{"formula": "Ga₃InO₆", "sg": "R3, No. 146", "xc": "GGA-PBE", "V/N [Å3/atom]": 10.8}
{"formula": "Zn₂SSe", "sg": "P3m1, No. 156", "case": "biaxially strained by +1.5% in the (0001) plane", "xc": "LDA", "V/N [Å3/atom]": 20.6}
{"formula": "anatase-type ZrO2", "sg": "I41/amd", "case": "+1.5% uniaxial strain along [001]", "measured": "unstrained ZrO2 (P21/c): volume = 11.74 Å³/atom (diffraction)", "xc": "r²SCAN", "V/N [Å3/atom]": 14.4}
{"formula": "zinc blende CdS", "sg": "F4̄3m, No. 216", "measured": "volume = 24.81 Å³/atom (diffraction)", "xc": "PET-OMat-S (machine-learned potential)", "V/N [Å3/atom]": 26.1}
{"formula": "Hf₃TiO₈", "sg": "Immm, No. 71", "xc": "SevenNet-0 (machine-learned potential)", "V/N [Å3/atom]": 12.2}
{"formula": "Pt₃TeSe₅", "sg": "P31m, No. 157", "case": "uniaxial strain ∥ [112̄0]: +3%", "xc": "rev-vdW-DF2", "V/N [Å3/atom]": 21.5}
{"formula": "TaNbN₂", "sg": "Pmma, No. 51", "case": "uniaxial strain ∥ [010]: -1%", "xc": "GGA-PBE", "V/N [Å3/atom]": 10.7}
{"formula": "Cu₂AgSn", "sg": "Fm3̄m, No. 225", "case": "biaxially strained by +1.5% in the (001) plane", "xc": "MACE-MPA-0 (machine-learned potential)", "V/N [Å3/atom]": 16.1}